{"compound": "GaPO₄ (gallium phosphate)", "space_group": "I-4", "system": "(100) surface, 7.4 Å thick", "method": "HSE06@PBE", "ionisation energy [eV]": 9.93}
{"compound": "Mg₃Zn₂HgO₆", "space_group": "C2", "system": "substitutional N on the O site (NO) (site 2 of 3), site fraction 1/18", "method": "DFT (r2SCAN)", "net μ_spin per cell [μ_B]": 1, "largest local magnetic moment (spin contribution) [μ_B]": 0.510}
{"compound": "hawleyite (cadmium sulfide)", "system": "(110) surface, 12.5 Å thick", "method": "DFT (LDA)", "ionisation energy [eV]": 6.17, "experiment": "CdS (phase not stated): ionisation energy 6.7 eV (single crystal, (110) face, 1x1 surface)"}
{"compound": "HfTa₂Ge₂Si₄", "system": "(001)-cut slab, ~13 Å thick, indexed on the ordered crystal's axes, outermost Si replaced by Ti", "method": "DFT-PBEsol", "density of states within about 0.2 eV of the Fermi energy [states/eV per atom]": 0.966}
{"compound": "TaNbN₂", "space_group": "Imm2", "system": "(100) surface, 5.8 Å thick", "method": "optB88-vdW", "vacuum work function [eV]": 5.07}
{"compound": "L12 TaCo₃", "space_group": "Pm-3m", "system": "(111) surface, 10.4 Å thick", "method": "MACE-MPA-0 (machine-learned potential)", "surface formation energy [J m-2]": 2.56}
{"compound": "W₂MoS₅Se", "space_group": "Cm", "method": "r2SCAN+D3(BJ)", "unit cell dimension a [Å]": 12.63, "b-axis length [Å]": 3.194, "lattice parameter c [Å]": 9.672, "mass per unit volume [g/cc]": 7.054, "mean nearest-neighbour (NN) spacing [Å]": 2.413, "angle β between the conventional lattice vectors a and c [°]": 122.0}
{"compound": "cinnabar mercury telluride", "space_group": "P3₁21", "system": "(10-10) surface, 14.3 Å thick", "method": "DFT-PBEsol", "surface formation energy [J m-2]": 0.28}
{"compound": "hexagonal LaCl3", "space_group": "P63/m", "system": "(0001) surface, 10.8 Å film", "method": "hybrid DFT (HSE06)", "calculated smallest direct gap [eV]": 5.720, "experiment": "bulk LaCl3 (P63/m): band gap 7.0 eV"}
{"compound": "TiSiC₂", "space_group": "R3m", "system": "neutral Si on the Ti site (SiTi), -1% biaxial epitaxial strain on (0001) (ordered-phase indexing), 64-atom simulation cell", "method": "DFT-PBEsol", "average nearest-neighbor outward relaxation at the defect site [Å]": -0.103, "maximum host-atom displacement [Å]": 0.138}
{"compound": "Mo₂S₃Se", "space_group": "C2/m", "system": "two-dimensional structure, number of layers: 2", "method": "GLLB-SC", "direction-averaged hole mass mh (harmonic mean) [m0]": 0.910}
{"compound": "SnSi₃", "space_group": "Fmm2", "system": "(100) surface, 8.1-Å-thick slab passivated with hydrogen", "method": "HSE06@PBE", "calculated smallest direct gap [eV]": 1.812}
{"compound": "AgCuAl2", "space_group": "P4mm", "system": "(110) surface, 9.9 Å film", "method": "DFT-PBEsol", "mean nearest-neighbour (NN) spacing [Å]": 2.629, "film thickness (nucleus to nucleus) [Å]": 8.191, "smallest interatomic separation [Å]": 2.441}
{"compound": "Ta₂NbC₃", "space_group": "Immm", "system": "neutral missing Ta atom (VTa), 30-site supercell", "method": "DFT-PBE", "average nearest-neighbor outward relaxation at the defect site [Å]": 0.049, "maximum host-atom displacement [Å]": 0.116}
{"compound": "TaC (tantalum carbide)", "space_group": "P6₃mc", "system": "(11-20) surface, 5.1 Å thick", "method": "DFT-PBE", "vacuum work function [eV]": 4.06, "experiment": "TaC (Fm-3m): work function 3.8 eV"}
{"compound": "Y₂BNBr₂", "space_group": "Cm", "system": "two-dimensional structure, number of layers: 2", "method": "PBE+D3(BJ)", "density of states within about 0.2 eV of the Fermi energy [states/eV per atom]": 0.340}
{"compound": "HfMoC", "space_group": "Pnma", "system": "neutral missing Hf atom (VHf), 24-site supercell", "method": "DFT-PBE", "average nearest-neighbor outward relaxation at the defect site [Å]": -0.022, "maximum host-atom displacement [Å]": 0.110}
{"compound": "Ga₂AlN₃", "space_group": "Cm", "system": "neutral missing N atom (VN) (site 6 of 6), 36-site supercell", "method": "r2SCAN+D4", "net μ_spin per cell [μ_B]": 1, "largest local magnetic moment (spin contribution) [μ_B]": 0.069}
{"compound": "LiF₂H", "space_group": "R-3m", "system": "substitutional S on the F site (SF), site fraction 1/16", "method": "PBE+D3", "net μ_spin per cell [μ_B]": 1, "largest local magnetic moment (spin contribution) [μ_B]": 0.788}
{"compound": "sanmartinite (zinc tungstate)", "method": "DFT-PBEsol", "unit cell dimension a [Å]": 4.665, "b-axis length [Å]": 5.715, "lattice parameter c [Å]": 4.908, "experiment": "a = 4.68, b = 5.712, c = 4.933 Å (wolframite, powder x-ray diffraction, on the paper's own axes)"}
{"compound": "Ti (titanium)", "system": "(10-10)-cut slab, roughly 13 Å in thickness, outermost Ti sites occupied by Ta", "method": "DFT-PBE", "calculated band-gap energy [eV]": 0.00}
{"compound": "LiSc2NbO6", "space_group": "Pm", "method": "DFT-PBE", "remark": "doubtful", "electron effective mass [m0]": 2.33}
{"compound": "MnNbO4", "space_group": "Cmmm", "method": "DFT-PBEsol", "calculated widest DOS gap near the Fermi level EF [eV]": 0.257, "calculated electronic gap between occupied and empty levels [eV]": 0.257}
{"compound": "InGaPAs", "space_group": "I2₁2₁2₁", "method": "DFT (r2SCAN)", "bulk modulus B0 [GPa]": 71}
{"compound": "CdAl2HfO6", "space_group": "P-3m1", "system": "(11-20) surface, 6.8 Å film", "method": "HSE06@PBE", "electron affinity (EA) [eV]": 3.00}
{"compound": "HfGeSi₄N₈", "space_group": "I-4", "method": "GFN1-xTB (tight binding)", "remark": "doubtful", "direction-averaged hole mass mh (harmonic mean) [m0]": 6.502}
{"compound": "TaNbS₂Te₂", "space_group": "P-6m2", "system": "neutral Nb self-interstitial (Nbᵢ), 24-site supercell", "method": "PBE+D3(BJ)", "remark": "doubtful", "density of states within about 0.4 eV of the Fermi energy [states/eV per atom]": 0.531}
{"compound": "rutile vanadium dioxide", "space_group": "P4₂/mnm", "system": "(100) surface, 9.2 Å thick", "method": "DFT-PBE", "mean nearest-neighbour (NN) spacing [Å]": 1.846, "film thickness (nucleus to nucleus) [Å]": 8.863, "smallest interatomic separation [Å]": 1.757}
{"compound": "CoAg", "space_group": "R-3m", "method": "WC", "remark": "doubtful: it includes the strain energy of another functional's geometry", "heat of formation [eV per atom]": 0.49}
{"compound": "In₂SeS", "space_group": "P-3m1", "system": "two-dimensional structure, number of layers: 2", "method": "PBE+D3(BJ)", "electron affinity (EA) [eV]": 4.78}
{"compound": "Ga3AlP4", "space_group": "Pmm2", "system": "neutral Al-on-Ga antisite (site 2 of 2), 32-atom cell", "method": "DFT-PBE", "average nearest-neighbor outward relaxation at the defect site [Å]": -0.005, "maximum host-atom displacement [Å]": 0.005}
{"compound": "VNi₂", "system": "(001)-cut slab, roughly 8 Å in thickness, outermost Ni sites occupied by Ag", "method": "DFT (r2SCAN)", "calculated band-gap energy [eV]": 0.00}